Within PBEsol, rhombohedral MnSe [R$\bar{3}$m, rhombohedral] (-1% (11$\bar{2}$0) biaxial strain) (remark: doubtful: the gap is so narrow that the bands may be inverted) is found to have a CBM effective mass of 0.70 m₀.

A nanosheet of Sn$_2$GeMgO$_4$ was studied in HSE06@PBE, where its calculated energy gap equals 3.32 eV.

orthorhombic VHf$_2$Y [Pmm2, orthorhombic] was studied in PET-OMat-S (machine-learned potential), where its cell volume per atom equals 22.4 Å³/atom.

tetragonal NiMoTi$_2$ [P4/mmm, tetragonal] was studied in PBEsol, where its enthalpy of formation equals -0.29 eV/atom.

Within PET-OMat-S+D3(BJ) (machine-learned potential), cubic Sr$_3$SbCl$_3$ [Pm$\bar{3}$m, cubic] is found to have a speed of sound (longitudinal, polycrystalline) of 4.030 km s⁻¹, an isotropic aggregate V$_S$ of 2.369 km s⁻¹ and a Debye characteristic temperature from elastic data of 239.6 K.

Within GW (G₀W₀@PBE), matlockite-type SrFI is found to have a calculated energy gap of 6.56 eV.

Within r2SCAN, orthorhombic SiSn$_2$GeO$_8$ [Cmm2, orthorhombic] is found to have a hole effective mass (harmonic mean over directions) of 1.515 m₀.

Within PBEsol, argutite (GeO$_2$) (+0.5% (001) biaxial strain) is found to have a static ε$_r$ of 14.3. When unstrained GeO2 (P42/mnm) is measured, the static permittivity is 14.5 (single crystal, in the basal plane, infrared reflectance).

VSnS4 [Cmmm] (at 3 GPa) was studied in PBEsol, where its magnetic moment per atom equals 0.17 μB/atom.

orthorhombic GaMoMg$_{14}$ [Amm2, orthorhombic] was studied in PBE+D3(BJ)-ATM, where its average DOS within approximately ±0.4 eV of the Fermi level equals 0.560 states/eV per atom.

trigonal Hg3SSeTe [P3m1, #156] was studied in r2SCAN, where its VRH shear modulus G equals 13.56 GPa, its Young's modulus E in the Hill approximation equals 37.14 GPa, its stiffness matrix element C11 equals 66.41 GPa, its stiffness matrix element C12 equals 41.17 GPa, its stiffness matrix element C13 equals 33.47 GPa and its stiffness matrix element C33 equals 77.78 GPa.

tetragonal SnPbBa$_2$O$_6$ [P4/mmm, tetragonal] was studied in SevenNet-l3i5 (machine-learned potential), where its cell volume per atom equals 15.7 Å³/atom.

Within PBEsol, monoclinic ZnSiO$_3$ [Cm, monoclinic] is found to have an enthalpy of formation of -2.01 eV/atom. Measurements on ZnSiO3 (phase not stated) find a formation enthalpy of -1260 kJ/mol (298 K).

CdHgSe2 [P-4m2] (+0.5% biaxial strain in the (001) plane) was studied in r2SCAN, where its cell volume per atom equals 29.4 Å³/atom.

orthorhombic CoFeB$_2$ [Pmn2$_1$, orthorhombic] (-1.5% (010) biaxial strain) was studied in PBEsol, where its distance from cobalt to the furthest atom in its first coordination sphere equals 2.111 Å and its lattice strain Δd/d$_0$ of the (010) planes equals 1.901 %.

Within HSE06@PBE, WMoO6 [P21] (-3% biaxial strain in the (001) plane) is found to have a calculated energy gap of 2.84 eV.

Al4Te2SeS [P3m1] was studied in PBE+D3(BJ), where its enthalpy of formation equals -0.48 eV/atom.

Within PET-OMat-S (machine-learned potential), Ga2AlSb3 [C2/m] (-1% biaxial strain in the (001) plane) is found to have a cell volume per atom of 23.5 Å³/atom.

Within MACE-MPA-0+D3(BJ) (machine-learned potential), trigonal ZnHgSe$_2$ [P3m1, trigonal] is found to have a bulk modulus K of 53 GPa.

Within PBE+U, tetragonal NiSr$_2$Si$_2$O$_7$ [P$\bar{4}$2$_1$m, tetragonal] is found to have a cell volume per atom of 14.2 Å³/atom.

trigonal TiO$_2$ [P3$_1$21, trigonal] (+1.6% strain along [1$\bar{1}$00], no Poisson relaxation) was studied in PBEsol, where its strain energy equals 1.200 meV per atom and its stress along the uniaxial loading direction (positive for tension) equals 1.567 GPa.

Within PET-OMat-S (machine-learned potential), cubic ZnSO$_4$ [F$\bar{4}$3m, cubic] (remark: without LO-TO splitting) is found to have a highest Γ-point phonon frequency of 1112 cm-1.

Within HSE06@PBE, Ag2S [Cmcm] (-2.4% biaxial strain in the (001) plane) is found to have a calculated direct gap E$_g$,dir of 2.279 eV. Measurements on unstrained Ag2S (P21/c) find a band gap of 1.1 eV (approximate).

trigonal AlGaN$_2$ [P3m1, trigonal] (+2% (11$\bar{2}$0) biaxial strain) was studied in PBEsol, where its cell volume per atom equals 11.2 Å³/atom.

Sc2Mn4Al3C3 [Cmcm] was studied in PBE, where its maximum local spin moment equals 0.000 μ_B.

Within r2SCAN, rhombohedral W$_2$CSi [R$\bar{3}$m, rhombohedral] is found to have a D$_{calc}$ of 13.44 g/cm3, a mean distance to the closest neighbouring atom of 2.280 Å, a cell length a of 2.902 Å, a c of 20.72 Å and an average of the 3 shortest interatomic distances from the W site of 2.138 Å.

Within LAK, monoclinic ZrMg$_4$SiO$_8$ [C2/m, monoclinic] is found to have a calculated energy gap of 3.90 eV.

Within rev-vdW-DF2, WMoTe4 [C2/m] is found to have a cell length a of 28.82 Å, a lattice constant b of 3.536 Å, a c of 6.125 Å, a D$_{calc}$ of 8.606 g/cm3, a mean distance to the closest neighbouring atom of 2.733 Å and a conventional unit-cell parameter β of 102.3 deg.

Within rev-vdW-DF2, a nanosheet of SnGeSeTe (+2% uniaxial strain along the shortest lattice vector) (remark: doubtful) is found to have an electron affinity χ of 4.33 eV.

Sc2InN3 [Immm] (+2.25% shear strain between [100] and [010]) was studied in PBEsol, where its mean distance to the closest neighbouring atom equals 2.225 Å, its shortest center-to-vertex distance in the In coordination polyhedron equals 2.270 Å and its distance from indium to the furthest atom in its first coordination sphere equals 2.330 Å.

Pb3C2Ge [P3m1] was studied in PET-OMat-S (machine-learned potential), where its stiffness matrix element C11 equals 85.63 GPa, its stiffness matrix element C12 equals 30.68 GPa, its stiffness matrix element C13 equals 18.61 GPa, its stiffness matrix element C33 equals 61.13 GPa and its stiffness matrix element C44 equals -9.75 GPa.

monoclinic MnVP$_2$S$_6$ [C2, monoclinic] was studied in r2SCAN+rVV10, where its magnetic moment per atom equals 0.20 μB/atom.